First-principles data

formula	space group	case	functional	remark	cell volume per atom [Å^3/atom]	measured
SnSi2Ge3	Imm2	-	GFN1-xTB (tight binding)	-	24.4	-
ScGaN2	R-3m	-	DFT-LDA	-	10.0	-
Lu2FeCoC2	Pmmm	-	GGA-PBEsol	-	13.8	-
zinc-blende boron monophosphide	F-43m	-3% biaxial strain parallel to (001)	GFN1-xTB (tight binding)	-	11.5	unstrained BP (F-43m): volume = 11.77 Å³/atom (diffraction)
tetragonal Fe2 Ni3 Pt3	P4mm	-	EAM (force field)	-	12.2	-
tetragonal In8 Ir1 La2	P4/mmm	+1.2% biaxial strain parallel to (001)	r2SCAN meta-GGA	-	25.7	unstrained In8 Ir1 La2 (P4/mmm): volume = 24.79 Å³/atom (293 K, diffraction)
Ti2TaRu3	P4/mmm	-	GGA-PBEsol	-	14.6	-
MnNi	Amm2	-	DFT-LDA	-	10.0	MnNi (P4/mmm): volume = 11.89 Å³/atom (diffraction)
Li3NbO8	I-42m	-	MACE-MPA-0 (machine-learned potential)	-	11.5	-
trigonal Ge7 Sn1	P3m1	-3% biaxial strain parallel to (0001)	GFN1-xTB (tight binding)	-	24.4	-
hexagonal cobalt monoselenide (CoSe)	P6_3/mmc	-	vdW-DF-C09	-	14.6	volume = 15.12 Å³/atom (diffraction)
monoclinic Co2 Si2 Ti1 V1	P2_1/m	-2% biaxial strain parallel to (001)	DFT-LDA	-	11.6	-
orthorhombic OsB2	Pmmn	at 8 GPa	r2SCAN meta-GGA	-	9.0	OsB2 (Pmmn) at ambient pressure: volume = 9.14 Å³/atom (diffraction)
tetragonal Bi2 O6 Sc1 Ti1	I4/m	-	GGA-PBE	-	12.8	-
orthorhombic B1 N2 Sc1	Pna2_1	-	GGA-PBE	-	9.3	-
cubic iron platinum (FePt)	Pm-3m	-	MACE-MPA-0 (machine-learned potential)	not the ground state	14.5	FePt (P4/mmm): volume = 13.70 Å³/atom (diffraction)
orthorhombic Cu3 Rh1	Cmme	under 2 GPa pressure	BLYP	-	13.3	-
monoclinic Hf1 N2 Zr1	C2/m	-1.2% uniaxial strain parallel to [010]	CHGNet 0.3.0 (machine-learned potential)	-	11.9	-
orthorhombic Ge1 S2 Sn1	Pmc2_1	-	rev-vdW-DF2	-	22.7	-
tetragonal BST 50/50 (BaSrTi2O6)	P4/mmm	-	rigid-ion Morse (force field)	-	12.4	-
monoclinic S3 Se5 W4	Cm	+1.5% uniaxial strain parallel to [010]	GFN1-xTB (tight binding)	-	18.3	-
tetragonal Ge1 Pb14 Sn1	P-4m2	-	DFT-LDA	-	36.0	-
rhombohedral Cd1 Pb1 S2	R3m	-	PET-OMAD-S (machine-learned potential)	-	29.2	-
rhombohedral Ge2 Sb1 Ta1	R3m	-	GGA-PBE	-	21.5	-